With r2SCAN+D4, we obtain for HfS3 in P21/m, monoclinic a computed band gap E_g of 1.48 eV. In the lab, HfS3 (P21/m) shows a band gap of 2.45 eV (monoclinic P2_1/m, single crystal, UV-VIS absorption).

With DFT-HSE06, we obtain for ZrSeS in P3m1, trigonal a computed band gap E_g of 1.35 eV. In experiments on ZrSeS (P-3m1), the band gap is 1.46 eV (single crystal, n-type, approximate).

Calculations on CeGaSbO6 in P312, trigonal with DFT-HSE06 yield a computed band gap E_g of 3.39 eV.

Calculations on CoNiBe2 in P4/mmm, tetragonal with DFT-r2SCAN yield a computed band gap E_g of 0.00 eV.